Task: estimate the GGA-PBEsol result for cubic YP (space group No. 225).
Answer: length of lattice vector a 5.601 angstrom, theoretical density 4.532 g/cm³, mean NN distance 2.800 angstrom and shortest nearest-neighbor distance 2.800 angstrom
When it is measured, a = 5.652 Å (diffraction) and the density is 4.388 g/cm³ (X-ray).

Task: estimate the GGA-PBE result for the Cu_Pd defect (next to 3 Ni and 9 Pd) in trigonal PdNi (space group No. 164) (16.7% Cu-doped).
Answer: length of lattice vector a 2.661 angstrom, unit cell dimension c 12.76 angstrom, average bond length at the dopant site (12 nearest neighbors) 2.628 angstrom and change in average atomic volume -2.133 %

Task: estimate the GGA-PBEsol result for Ga substituting for Sn in SnSiGe2 (space group R3m) (1 in 7).
Answer: length of lattice vector a 4.080 angstrom, unit cell dimension c 20.30 angstrom, average bond length at the dopant site (4 nearest neighbors) 2.440 angstrom and change in average atomic volume -1.802 %

Q: What does GGA-PBEsol give for O substituting for N (next to 6 Ti) in Zr2Ti3N5 (space group R-3m) (5% O)?
A: The length of lattice vector a is 3.081 angstrom, the unit cell dimension c is 37.66 angstrom, the average bond length at the dopant site (6 nearest neighbors) is 2.219 angstrom and the change in average atomic volume is 0.208 %.

Task: estimate the r²SCAN+D3(BJ) result for the In_Ti defect in hexagonal MoTiS₄ (space group No. 187) (1 out of 4).
Answer: length of lattice vector a 3.268 angstrom, unit cell dimension c 12.18 angstrom, average bond length at the dopant site (6 nearest neighbors) 2.560 angstrom and change in average atomic volume 1.900 %

Q: What does GGA-PBEsol give for monoclinic AlTi (space group No. 12)?
A: The length of lattice vector a is 10.01 angstrom, the cell parameter along the b axis is 2.930 angstrom, the unit cell dimension c is 4.747 angstrom, the theoretical density is 3.916 g/cm³, the mean NN distance is 2.741 angstrom and the β (conventional cell) is 114.3 degrees.
Measurements on AlTi (P4/mmm) find a density of 3.91 g/cm³.

Q: What does GGA-PBEsol give for monoclinic Sb₃Ga₃P₂As₄ (space group No. 8)?
A: The length of lattice vector a is 15.24 angstrom, the cell parameter along the b axis is 3.996 angstrom, the unit cell dimension c is 9.697 angstrom, the theoretical density is 5.527 g/cm³, the mean NN distance is 2.484 angstrom and the β (conventional cell) is 107.7 degrees.

Task: estimate the PBE+D3(BJ) result for trigonal Al₄Se₃S (space group No. 156).
Answer: length of lattice vector a 3.687 angstrom and unit cell dimension c 16.13 angstrom